Simulation summary

compound	symmetry	system	theory	remark	result	observed
rhombohedral KTiPCl	R3m	uniaxial [0001] strain of -4.5%	TPSS	-	density of electronic states g(E) within roughly 0.2 eV on either side of the Fermi level 0.360 states/eV per atom; average Fermi velocity 0.802 10⁵ m/s; spin polarization near E_F 97.98 %; largest local magnetic moment (spin contribution) 0.786 μB	-
tetragonal Mg2CdZnS4	I-42m	(001) biaxial strain, ε = +2.4%	DFT (PBEsol)	-	calculated E_g 2.00 eV	-
monoclinic TiTaAl2	C2/m	+1.5% axial strain along [010] at fixed cross-section	DFT (PBEsol)	-	density of electronic states g(E) within roughly 0.4 eV on either side of the Fermi level 0.640 states/eV per atom	-
monoclinic Pb2HfGeSi2N8	Cm	constrained to the Sn2HfGeSi2N8 lattice	GLLB-SC	-	calculated E_g 1.38 eV	-
tetragonal SrZrO2I2	P4mm	-	PBE+D3(BJ)	doubtful	hole eff. mass (directional harmonic avg.) 0.703 m0	-
bcc Ir	-	-	r²SCAN+rVV10	-	total magnetic moment per atom 0.76 μB per atom	-
trigonal CoZnO2	P3m1	ferromagnetic	DFT (PBEsol)	doubtful	density of electronic states g(E) within roughly 0.4 eV on either side of the Fermi level 0.505 states/eV per atom; spin polarization near E_F -83.38 %	-
SrHfCu8Ge2	Cmmm	-0.8% biaxial strain in the (010) plane	DFT (PBEsol)	doubtful	strain energy per atom 1.366 meV per atom	-
monoclinic Zn2PbSn	Pm	(001) biaxial strain, ε = +2%	MACE-MPA-0 (machine-learned potential)	doubtful	strain energy per atom 2.245 meV per atom; average in-plane stress (tensile positive) 0.736 GPa	-
monoclinic Ba2LaNbO6	C2/m	(010) biaxial strain, ε = +1.5%	DFT (PBEsol)	-	strain energy per atom 4.597 meV per atom; average in-plane stress (tensile positive) 3.212 GPa	-
orthorhombic Hf6ZrTaN8	Fmm2	-	MACE-MPA-0 (machine-learned potential)	-	Voigt–Reuss–Hill shear modulus 149.5 GPa; polycrystalline Young's modulus (Hill) 379.0 GPa; ν_VRH 0.268; isotropic aggregate V_P 6.009 km/s; transverse elastic wave velocity in the polycrystal 3.384 km/s; Debye temperature Θ_D from the average sound velocity 495.6 K	-
cubic KTlO2	Fd-3m	-	PET-OMat-S (machine-learned potential)	-	volume per atom 28.9 Å3/atom	-
rutile SnO2	-	(001) biaxial strain, ε = -1%	DFT (PBEsol)	-	lattice parameter a 4.725 angstrom; c lattice constant 3.240 angstrom; crystallographic density D_x 6.917 g/cm³; average distance from each atom to its closest neighbor 2.048 angstrom; smallest first-neighbour distance of oxygen 2.048 angstrom; largest O–ligand distance in the first coordination shell 2.073 angstrom	unstrained SnO2 (cassiterite, P42/mnm): density 6.99 g/cm³ (pure material); unstrained SnO2 (rutile, P42/mnm): a = 4.7, c = 3.2 Å
orthorhombic GeZr2SnO8	Amm2	-	HSE06@PBE	-	calculated direct gap E_g,dir 3.180 eV	-
monoclinic IrPtGeSi	Pm	(010) biaxial strain, ε = +0.5%	PET-OMat-S (machine-learned potential)	-	volume per atom 15.7 Å3/atom	-
hexagonal BaBi2	P6/mmm	-	PET-MAD-S 1.6 (machine-learned potential)	without LO-TO splitting	top zone-centre optical mode 83 cm⁻¹	-
monoclinic FeCoPtNi	Pm	-	r2SCAN meta-GGA	-	density of electronic states g(E) within roughly 0.4 eV on either side of the Fermi level 0.786 states/eV per atom; spin polarization near E_F -60.36 %; largest local magnetic moment (spin contribution) 3.054 μB	-
tetragonal LaPbAlTiO6	P4_2/mmc	-	r2SCAN meta-GGA	-	lattice parameter a 5.445 angstrom; c lattice constant 7.788 angstrom; crystallographic density D_x 7.436 g/cm³; average distance from each atom to its closest neighbor 2.081 angstrom; smallest first-neighbour distance of titanium 1.944 angstrom; largest Ti–ligand distance in the first coordination shell 1.947 angstrom	-
tetragonal MnFe2Ni2	I4mm	uniaxial [001] strain of +2%	SevenNet-l3i5 (machine-learned potential)	-	volume per atom 10.7 Å3/atom	-
RbLaSn2O6	P4/mmm	+1.5% biaxial strain in the (100) plane	DFT (PBEsol)	-	strain energy per atom 5.662 meV per atom; average in-plane stress (tensile positive) 4.575 GPa	-
rhombohedral K4CrPtF12	R-3m	(0001) biaxial strain, ε = +0.5%	r2SCAN meta-GGA	-	calculated E_g 0.00 eV	-
trigonal Cu2ZnSnO4	P-3m1	(0001) biaxial strain, ε = -1.6%	MACE-MPA-0 (machine-learned potential)	-	strain energy per atom 3.502 meV per atom; average in-plane stress (tensile positive) -2.569 GPa	-
rhombohedral Ru2PtNi2Si10	R3m	-	PET-OMat-S (machine-learned potential)	-	volume per atom 14.7 Å3/atom	-
vacancy-ordered double perovskite Cs2PtCl6	-	-	HSE06@PBE	-	calculated direct gap E_g,dir 3.410 eV	optical gap 2.16 eV (powder)
hexagonal MnPtGa	P6_3/mmc	uniaxial [1-100] strain of -1%	DFT (PBEsol)	-	average lateral strain 0.375 %	-
trigonal Ga2AlN3	P3m1	(0001) biaxial strain, ε = +2%	DFT (PBEsol)	-	min. optical phonon freq. at Γ (imag. as negative) 125.3 cm⁻¹	-
trigonal ordered Si0.5Ge0.5	P-3m1	-	DFT (PBEsol)	-	volume per atom 21.4 Å3/atom	-
epsilon-In2S3	-	(10-10)-plane biaxial strain: +2%, cell clamped out of plane	DFT (PBE)	-	average distance from each atom to its closest neighbor 2.622 angstrom; smallest first-neighbour distance of sulfur 2.618 angstrom; largest S–ligand distance in the first coordination shell 2.786 angstrom	-
ε-TiH2	I4/mmm	-1.6% biaxial strain in the (001) plane	PET-OMAD-S (machine-learned potential)	-	volume per atom 7.0 Å3/atom	unstrained TiH2 (I4/mmm): volume 7.25 Å³/atom (diffraction)
L12 YIn3	-	-	WC	-	volume per atom 24.0 Å3/atom	volume 24.33 Å³/atom (diffraction)
CuPd5P2As2	Fmm2	+1.2% biaxial strain in the (010) plane	DFT (PBEsol)	-	volume per atom 17.6 Å3/atom	-
rutile-type ZrO2	-	(100) biaxial strain, ε = -1.2%	HSE06@PBE	-	calculated E_g 5.49 eV	ZrO2 (phase not stated): band gap 5.8 eV (gate oxide)